{"formula": "BiSbSeTe2", "sg": "Cm, No. 8", "case": "neutral hydrogen at an interstitial site (H_i), 30-site supercell, all Δμ = 0 relative to the elemental phases", "xc": "MACE-MPA-0+D3(BJ) (machine-learned potential)", "E_f [eV]": 0.76}
{"formula": "Ga3Al3As3SbP2", "sg": "P31m", "case": "Sn substituting for Ga, 1 in 9", "xc": "PET-MAD-S 1.6 (machine-learned potential)", "energy of substitution [eV]": 0.83}
{"formula": "chromatite (calcium chromate(VI))", "xc": "DFT-PBE", "lattice parameter along the a axis [Å]": 7.337, "unit-cell parameter c [Å]": 6.314, "crystallographic density Dx [g/cm3]": 3.050, "⟨dNN⟩ [Å]": 1.785, "average distance from Cr to its 4 nearest neighbors [Å]": 1.657, "measured": "a = 7.265 Å (tetragonal), density = 3.22 g/cm³ (293 K)"}
{"formula": "GaAl5N6", "sg": "R3, No. 146", "case": "carbon substitutional on nitrogen (C_N) (site 4 of 4), with 16.7% carbon", "xc": "LDA (VWN)", "remark": "doubtful: the moment doesn't fit the electron count, so bands are partly filled on this k-mesh", "computed max. energy gap near EF [eV]": 2.705, "computed highest occupied to lowest unoccupied eigenvalue gap [eV]": 0.000}
{"formula": "H4MgZnO4", "sg": "C2/m", "xc": "PBE+D3(BJ)", "ΔHf [eV per atom]": -1.47}
{"formula": "Sn3S2Se4", "sg": "R3", "case": "sheet, 1 layer", "xc": "PET-OMat-S+D3(BJ) (machine-learned potential)", "ΔHf [eV per atom]": -0.34}
{"formula": "Li2TaNbO6", "sg": "R3", "case": "neutral Ta vacancy, 40-atom cell", "xc": "PW91", "computed max. energy gap near EF [eV]": 2.112, "computed highest occupied to lowest unoccupied eigenvalue gap [eV]": 0.000}
{"formula": "TiMo", "case": "(010) slab, approximately 9 Å thick, {110} in cubic notation, with copper replacing the outermost titanium", "xc": "DFT-PBEsol", "density of states within about 0.2 eV of the Fermi energy [states/eV per atom]": 1.075}
{"formula": "GeSb2Te4 (GST-124)", "sg": "R-3m, No. 166", "case": "silicon substitutional on antimony (Si_Sb), sublattice concentration 1/8", "xc": "DFT (r2SCAN)", "remark": "doubtful: it includes the strain energy of another functional's geometry", "energy of substitution [eV]": 0.40}
{"formula": "(110) ordered W0.5Mo0.5Si2 surface", "sg": "Cmme, No. 67", "case": "7.8 Å thin film", "xc": "rSCAN", "computed band gap [eV]": 0.00}
{"formula": "(100) ZrTiGeSi3 surface", "sg": "C2, No. 5", "case": "6.5 Å thin film", "xc": "DFT-PBE", "work function Φ [eV]": 4.12}
{"formula": "(010) ordered NiGe0.5Si0.5 surface", "sg": "Pmc21, No. 26", "case": "11.5 Å thin film", "xc": "DFT-PBE", "surface energy per unit area [J/m²]": 1.90}
{"formula": "HfNBr", "sg": "Pmmn", "case": "sheet, 3 layers", "xc": "r2SCAN+rVV10", "computed band gap [eV]": 2.52}
{"formula": "MgCu2-type SrPt2", "case": "neutral platinum-site vacancy (V_Pt), 24-atom supercell", "xc": "DFT (r2SCAN)", "density of states within about 0.4 eV of the Fermi energy [states/eV per atom]": 0.503}
{"formula": "(10-10) ordered Mg0.5Zn0.5Se surface", "sg": "R-3m, No. 166", "case": "4.4 Å thin film", "xc": "PBEsol+D3(BJ)", "electron affinity [eV]": 4.55}
{"formula": "rutile titanium(IV) oxide", "xc": "DFT-PBE", "average volume per atom [Å3/atom]": 10.7, "measured": "volume = 10.41 Å³/atom (diffraction)"}
{"formula": "Ta3Pb", "sg": "Pm-3n, No. 223", "xc": "PET-OMat-S (machine-learned potential)", "ΔHf [eV per atom]": 0.29}
{"formula": "VTa2NbO8", "sg": "Cmm2", "xc": "r2SCAN+rVV10", "magnetic moment [μ_B/atom]": 0.33}
{"formula": "ordered Ge1.5Si1.5N4", "sg": "C2, No. 5", "xc": "WC", "computed max. energy gap near EF [eV]": 2.709, "computed highest occupied to lowest unoccupied eigenvalue gap [eV]": 2.709}
{"formula": "(0001) InCu3O2 surface", "sg": "R-3m, No. 166", "case": "9.8 Å thin film", "xc": "PBE+U+D3(BJ)", "remark": "doubtful: it includes the strain energy of another functional's geometry", "surface energy per unit area [J/m²]": 0.48}
{"formula": "CdZn2SSe2", "sg": "P3m1", "case": "(11-20) surface, 4.0 Å film", "xc": "PBEsol+D3", "electron affinity [eV]": 3.17}
{"formula": "NiCo2S4 (nickel cobalt sulphide)", "sg": "I41/amd, No. 141", "case": "neutral sulfur-on-nickel antisite defect (S_Ni), 28-atom supercell", "xc": "DFT-PBEsol", "density of states within about 0.4 eV of the Fermi energy [states/eV per atom]": 0.538}
{"formula": "Zr2TaTiSi8", "sg": "C222, No. 21", "xc": "DFT (r2SCAN)", "density of states within about 0.4 eV of the Fermi energy [states/eV per atom]": 0.239}
{"formula": "(0001) Mn3Sn surface", "sg": "P63/mmc, No. 194", "case": "4.2 Å thin film", "xc": "DFT-PBEsol", "magnetic moment [μ_B/atom]": 2.00}
{"formula": "(11-20) Ga3AlP3As surface", "sg": "R3m, No. 160", "case": "3.9 Å thin film", "xc": "DFT-PBE", "remark": "doubtful: it includes the strain energy of another functional's geometry", "surface energy per unit area [J/m²]": 0.59}
{"formula": "MgCO3 (magnesium carbonate)", "sg": "Pnma, No. 62", "xc": "revTPSS", "computed Eg (direct) [eV]": 4.872}
{"formula": "Li4CaMgSi2", "sg": "R3m", "xc": "DFT-PBEsol", "lattice parameter along the a axis [Å]": 4.493, "unit-cell parameter c [Å]": 25.07, "crystallographic density Dx [g/cm3]": 1.686, "⟨dNN⟩ [Å]": 2.661, "minimum distance between any two atoms [Å]": 2.578}
{"formula": "InGaSSe", "sg": "R3m, No. 160", "case": "ultrathin sheet, layer count 2", "xc": "PBE+D3(BJ)", "cleaving energy [J/m²]": 0.30}
{"formula": "TiVN2", "sg": "P4/mmm", "xc": "DFT-PBEsol", "lattice parameter along the a axis [Å]": 2.925, "unit-cell parameter c [Å]": 4.145, "crystallographic density Dx [g/cm3]": 5.937, "⟨dNN⟩ [Å]": 2.068, "minimum distance between any two atoms [Å]": 2.068}
{"formula": "LiGaS2 (lithium gallium disulfide)", "sg": "R3m, No. 160", "case": "(11-20)-oriented surface, 3.6 Å thin film", "xc": "HSE06@PBE", "computed band gap [eV]": 4.29, "measured": "bulk LiGaS2 (orthorhombic Pna21): band gap = 4.15 eV (single crystal, optical absorption)"}
{"formula": "TaNb2C3", "sg": "P-3m1, No. 164", "xc": "DFT-PBEsol", "average volume per atom [Å3/atom]": 11.0}
{"formula": "Cd2PCl", "sg": "R3m", "case": "neutral Cd-on-P antisite, 28-atom cell, from the pure elements", "xc": "DFT-PBEsol", "E_f [eV]": 1.13}